Simulation summary

Measurements on MoN (P63mc) find a shear modulus of 190 GPa (ultrasonic sound velocities). δ-molybdenum mononitride (space group P63mc) was studied in PBEsol, where its N(E) within ~0.4 eV of E_F equals 0.406 states/eV per atom, its G_VRH equals 235.4 GPa, its Young's modulus (Voigt–Reuss–Hill average) equals 581.5 GPa, its elastic constant C11 equals 585.1 GPa, its elastic constant C12 equals 205.3 GPa and its elastic constant C13 equals 241.2 GPa. Within PBEsol, Ba2PbSi2O7 (space group I4/mmm) (at 10 GPa) is found to have an electron effective mass m* of 1.18 m₀. Within r2SCAN, TaPt4Ni4 (space group I4/mmm) is found to have a net spin moment of 0.25 μ_B/atom. Within PBEsol, MnPt7 (space group Cmmm) (remark: doubtful) is found to have a m_L (most magnetic element) of 0.045 Bohr magnetons. In3GaP3Sb (space group Cm) (+3% uniaxial strain along [010], other dimensions held) was studied in HSE06, where its calculated lowest direct bandgap equals 0.325 eV. Cd4SSe2Te (space group I-42m) was studied in HSE06, where its calculated lowest direct bandgap equals 1.523 eV. Within MACE-MPA-0 (machine-learned potential), BaPd2Ga (space group R-3m) (-1.5% biaxial strain in the (0001) plane, other dimensions held) is found to have an energy difference ΔE with respect to the unstrained lattice of 4.898 meV per atom and a mean in-plane stress σ_∥ (positive = tensile) of -2.213 GPa. LaInCdTeSe2 (space group Pm) was studied in PET-OMAD-S (machine-learned potential), where its formation enthalpy equals -0.91 eV/atom. AgPAsN (space group C2) (C2 order with 50% unlike pairs) was studied in HSE03 (remark: doubtful: the cells may differ in a second way, such as a distortion that only some of them made, so their differences needn't come from the stated change), where its calculated E_g equals 0.00 eV. Within LDA, Zr6SnBi2 (space group P-62m) is found to have a calculated E_g of 0.00 eV. Within r2SCAN, K8NaLi3P4 (space group Imm2) is found to have a formation enthalpy of -0.44 eV/atom. Hf3PdCoCuAl3 (space group P-6) was studied in LDA, where its N(E) within ~0.2 eV of E_F equals 0.381 states/eV per atom. Within Stillinger-Weber (force field), Cd2Zn3S3Se2 (space group R3m) is found to have a frequency of the lowest Γ-point optical mode (negative values denote imaginary frequencies) of 50.48 cm-1. Within r2SCAN, GeMg4O5 (space group I4/mmm) (at 5 GPa) is found to have a change in cell volume of -3.030 %. Within HSE06, double perovskite tricalcium tungstate (+1.5% biaxial strain in the (100) plane) is found to have a calculated lowest direct bandgap of 4.926 eV, an energy difference ΔE with respect to the unstrained lattice of 4.092 meV per atom and a mean in-plane stress σ_∥ (positive = tensile) of 3.564 GPa. K2GaH5 (space group P4/mmm) was studied in PET-OMat-S (machine-learned potential), where its bulk modulus B_0 equals 19 GPa.